Calculations on Ge2NI [Pmn21] with DFT (LDA) (remark: without LO-TO splitting) yield a maximum zone-center phonon frequency (no LO-TO splitting) of 602 cm-1.
Calculations on Hf4Zr3Mn [Pmm2] with DFT (PBE) yield a DOS near EF (about ±0.2 eV) of 0.993 states/eV per atom, a DOS spin polarization near EF of 9.64 % and a largest single-site spin moment (m_max) of 3.273 μB.
Calculations on chalcopyrite CuGaSe2 [I-42d] with PET-OMAD-S (machine-learned potential) yield a wavenumber of the lowest-lying optical phonon at the Brillouin zone centre (negative if imaginary) of 59.93 cm-1.
Calculations on NaCrSe2 [C2/m] with HSE03 (remark: not the ground state) yield a largest single-site spin moment (m_max) of 3.175 μB. Measurements on NaCrSe2 (R-3m) find an ordered moment of 2.3 μB (for Cr, neutron diffraction).
With PET-OMAD-S (machine-learned potential), we obtain for Ga2TeS [P4/mmm] (remark: without LO-TO splitting) a maximum zone-center phonon frequency (no LO-TO splitting) of 197 cm-1.
Calculations on Sr2TiSnO6 [P4/mmm] (at 3 GPa) with rSCAN yield a calculated Eg (direct) of 3.488 eV.
With PW91, we obtain for monoclinic NiP2 [C2/c] (+1.6% biaxial strain in the (100) plane) (remark: doubtful: the k-points may have missed a band edge, or a crossing of bands) a hole conductivity effective mass (directional harmonic mean) of 0.250 m0.
With DFT (LDA), we obtain for In2Ga3P3As2 [Cm] (biaxially strained by -2.25% in the (100) plane) a calculated energy band gap of 0.38 eV.
Calculations on ScNbNi2 [Pm] with DFT (PBEsol) yield a volume of 14.7 Å^3/atom.
With DFT (LDA), we obtain for MoWSe2Te2 [P-6m2] a conduction-band effective mass of 0.70 m0.
With SevenNet-0 (machine-learned potential), we obtain for BaSrAl8 [Cmmm] (uniaxially strained by -1.6% along [100]) a volume of 23.0 Å^3/atom.
Calculations on MoZrN2 [P-6m2] with DFT (PBEsol) yield a calculated energy band gap of 0.00 eV.
With DFT (PBE), we obtain for corundum-type vanadium sesquioxide (spin polarization neglected) a lattice parameter along the a axis of 4.811 Å, a c-axis length of 14.38 Å, a mass density of 5.179 g/cc and an average nearest-neighbor distance of 1.959 Å. Experiment gives V2O3 (R-3c) a = 4.942, c = 14.016 Å (diffraction) and a density of 4.87 g/cm³ (293 K).
With DFT (PBEsol), we obtain for CsPbCl2Br [P4/mmm] (-3% uniaxial strain along [100], other dimensions held) a wavenumber of the lowest-lying optical phonon at the Brillouin zone centre (negative if imaginary) of -57.52 cm-1.
Calculations on CdZn3S4 [Pm] (biaxially strained by -0.8% in the (100) plane) with DFT (PBEsol) yield a calculated Eg (direct) of 1.677 eV. Experimentally, Cd0.25Zn0.75S (alloy, P63mc) has a band gap of 3.2 eV (film, optical absorption).
With DFT (PBE), we obtain for LaAl2Ge2 [P-3m1] a DOS near EF (about ±0.2 eV) of 0.369 states/eV per atom, a direction-averaged Drude plasma frequency of 4.266 eV, a bare in-plane plasma frequency ωp,ab of 5.048 eV, a c-axis Drude plasma frequency of 1.904 eV, a ρ0λ averaged over transport directions of 18.58 10⁻¹⁶ Ω m² and a basal-plane ρλ of 13.62 10⁻¹⁶ Ω m².
With TPSS, we obtain for HfZr3 [Pmmm] a DOS near EF (about ±0.2 eV) of 1.508 states/eV per atom and a ⟨vF⟩ of 3.690 10⁵ m/s.
Calculations on Fe6GeSi [P4/mmm] (biaxially strained by -1% in the (001) plane) with DFT (r2SCAN) yield a magnetization M of 1.90 μB/atom.
Calculations on SnSi7 [P-43m] (on the lattice of Si7Ge) with DFT (LDA) (remark: doubtful: the gap is so narrow that the bands may be crossed or inverted) yield a calculated energy band gap of 0.05 eV.
With HSE06@PBE, we obtain for sodium bismuth sulfide [R-3m] (biaxially strained by +1.6% in the (0001) plane) a calculated Eg (direct) of 2.172 eV. Experimentally, NaBiS2 (alloy, Fm-3m) has a band gap of 1.4 eV (nanostructure, optical absorption).
With HSE06@PBE, we obtain for LiSAF [P312] (fixed LiCaAlF6 cell) a calculated Eg (direct) of 10.31 eV. When unstrained LiSrAlF6 (P-31c) is measured, the optical gap is 10.4 eV (optical absorption edge).
With DFT (PBEsol), we obtain for YScGa2N4 [P4/mmm] a volume of 11.5 Å^3/atom.
Calculations on SnReS3Se [P3m1] with r2SCAN+rVV10 (remark: doubtful: it includes the strain energy of another functional's geometry) yield a formation energy of -0.23 eV atom⁻¹.
Calculations on InGaAl4N6 [Cm] (-0.8% biaxial strain in the (100) plane) with vdW-DF-cx yield a calculated Eg (direct) of 2.594 eV.
Calculations on HfZrTiN3 [Imm2] with SevenNet-0 (machine-learned potential) yield a volume of 11.3 Å^3/atom.
With PBE+U, we obtain for CsMnP3O9 [P-6c2] a largest single-site spin moment (m_max) of 4.670 μB.
Calculations on Co3Ir2Si10 [R-3m] ((010) in-plane biaxial strain of -2.4%, no out-of-plane cell relaxation) with DFT (PBEsol) yield a DOS near EF (about ±0.4 eV) of 0.308 states/eV per atom, a strain energy of 22.12 meV atom⁻¹ and an average of the two in-plane principal stresses (tension taken as positive) of -11.66 GPa.
Calculations on MgZnO2 [Pmc21] with MACE-MPA-0+D3(BJ) (machine-learned potential) yield a volume of 12.0 Å^3/atom.
Calculations on Ni2GeSi [Pmm2] (biaxially strained by -1% in the (001) plane) with DFT (PBEsol) yield a volume of 11.9 Å^3/atom.
Calculations on AlBN2 [R3m] (biaxially strained by +2% in the (0001) plane) with SevenNet-l3i5 (machine-learned potential) yield a volume of 8.7 Å^3/atom.
With PBE+D3(BJ), we obtain for Mo2Se3Te [P3m1] (uniaxially strained by +0.5% along [11-20]) (remark: doubtful) a conduction-band effective mass of 0.53 m0.
With PET-OMat-S (machine-learned potential), we obtain for Ru2GeSi [P2_1] a volume of 14.0 Å^3/atom.